Simulation summary

When ScCa2TaO6 in Pmm2 is calculated with GGA-PBEsol, the atomic volume is 13.0 Å^3/atom.

We ran r2SCAN meta-GGA on TaTi2VO8 in Cm, monoclinic and found that its atomic volume is 12.4 Å^3/atom.

We ran PET-MAD-S 1.6 (machine-learned potential) on AgAu4Pd in P-6m2, hexagonal (at a pressure of 9 GPa) and found that its atomic volume is 16.5 Å^3/atom.

As measured, BaAg2SnS4 (I222) has a volume of 24.78 Å³/atom (diffraction). When BaAg2SnS4 in I222, orthorhombic is calculated with revPBE, the atomic volume is 27.4 Å^3/atom.

We ran DFT-LDA on CaGe2 in I4/mmm and found that its atomic volume is 20.8 Å^3/atom.

When PbS (Fm-3m) at ambient pressure is measured, the volume is 26.06 Å³/atom (250 K, diffraction). When galena (lead sulfide) (at a pressure of 1.5 GPa) is calculated with rSCAN, the atomic volume is 25.7 Å^3/atom.

We ran r2SCAN+D3(BJ) on Nb5CN4 in R-3m (at 20 GPa) and found that its atomic volume is 10.2 Å^3/atom.

When MgZnSi2O6 in Cm, monoclinic (+2% uniaxial deformation along [010]) is calculated with GGA-PBEsol, the atomic volume is 10.3 Å^3/atom.